DFT results

## ilmenite-type NiMnO3 [R-3]
r²SCAN+U results
volume: 9 Å³ per atom

## Te6ICl2 [Cm]
r²SCAN+rVV10 results
volume: 34 Å³ per atom

## sodium chromium sulfide NaCr5S8 [P2/m]
r²SCAN results
volume: 18 Å³ per atom

## potassium iron vanadium fluoride K2FeVF6 [Fm-3m]
r²SCAN results
volume: 14 Å³ per atom

## Na2ZrF6 [Fm-3m]
HSE06 results
volume: 16 Å³ per atom
measured: Na2ZrF6 (P21/c): volume = 13.34 Å³/atom (diffraction)

## GdCuAu intermetallic [Imm2]
r²SCAN results
volume: 20 Å³ per atom

## Cs2NbSn5 intermetallic [Cmcm]
r²SCAN results
volume: 43 Å³ per atom

## magnesium selenide MgSe [P4_2/mnm]
HSEsol results
volume: 27 Å³ per atom

## HgZnGeS4 [P-42c]
HSE06 results
volume: 24 Å³ per atom

## Mg5N2S2 [P-3m1]
r²SCAN results
volume: 16 Å³ per atom

## RhSiP [Pmn2_1]
r²SCAN results
volume: 15 Å³ per atom

## thallium iodide TlI [I4_1md]
r²SCAN+rVV10 results
volume: 41 Å³ per atom
measured: TlI (Pm-3m): volume = 36.99 Å³/atom (diffraction)